First-principles data

In experiments on MgNb2O6 (Pbcn), the formation enthalpy is -2576 kJ/mol, or -2.966 eV/atom (powder, DSC heat of reaction of MgO with Nb2O5). We ran PBEsol on MgNb2O6 (No. 38) and found that its energy of formation is -2.6 eV/atom.
When Ga2AlAs3 (No. 157) is calculated with r²SCAN+D3(BJ) (remark: doubtful: it includes the strain energy of another functional's geometry), the energy of formation is -0.5 eV/atom.
We ran SCAN on ScNi4Cd (No. 216) and found that its energy of formation is -0.4 eV/atom.
When MgCu2SnTe3Se (No. 8) is calculated with PBEsol, the energy of formation is -0.3 eV/atom.
We ran r²SCAN+rVV10 on AuZrAsO5 (C2/c) and found that its energy of formation is -1.9 eV/atom.
We ran PET-OMat-S (machine-learned potential) on ZnGeN2 (No. 160) (remark: doubtful: it includes the strain energy of another functional's geometry) and found that its energy of formation is -0.1 eV/atom.
We ran SevenNet-l3i5 (machine-learned potential) on Mg4TaNbN6 (No. 5) and found that its energy of formation is -1.1 eV/atom.
When Ca2RhLiN (No. 123) is calculated with r²SCAN+D3(BJ)-ATM, the energy of formation is -0.5 eV/atom.